HfTiO4 in Pmmm, +1.5% uniaxial strain along [010], other dimensions held by DFT (PBE) -> calculated E_g^dir 1.855 eV
Cu2NiIn in F-43m by DFT (PBE) (remark: without LO-TO splitting) -> highest-frequency Γ mode without LO–TO splitting 202 cm-1
Ta2S5 in P2/m by r2SCAN meta-GGA -> shortest distance between tantalum and a neighbouring atom 2.341 Å
Li2AgHF2 in P-3m1 by PBE+D3(BJ) (remark: doubtful: it includes the strain energy of another functional's geometry) -> formation energy per atom -1.4 eV/atom
ordered Ga0.5Al0.5As0.5Sb0.5 in R3m, +1.5% (0001) biaxial strain by DFT (PBE) (remark: doubtful: it includes the strain energy of another functional's geometry) -> E_strain -3.407 meV/atom
ordered WS1.5Se0.5 in P3m1, +3% [11-20] uniaxial strain by GLLB-SC -> CBM effective mass 0.43 m0
rutile SnO2 in P4_2/mnm, P = 6 GPa by DFT (PBEsol) -> cell volume per atom 12 Å^3/atom [measured: SnO2 (P42/mnm) at ambient pressure: volume 11.91 Å³/atom (diffraction)]
DyNi9Ge4 in I4/mcm by DFT (PBE) -> formation energy per atom -0.4 eV/atom
Au3In in Pmmn by r2SCAN meta-GGA -> cell volume per atom 18 Å^3/atom [measured: volume 17.98 Å³/atom (diffraction)]
TaAsCl, 2D sheet, uniaxially strained by +1.6% along a shortest lattice vector by DFT (PBE) (remark: doubtful: the cells may differ in a second way, such as a distortion that only some of them made, so their differences needn't come from the stated change) -> DOS within ~0.2 eV of E_F 0.446 states/eV per atom, E_strain -5.185 meV/atom, uniaxial stress (tension positive) -2.007 N/m
In6S7 in P2_1/m by PET-OMAD-S (machine-learned potential) -> formation energy per atom -0.6 eV/atom
AuInSSe in R3m by r2SCAN+D4 -> DOS within ~0.2 eV of E_F 0.436 states/eV per atom, mean Fermi speed 5.071 10⁵ m/s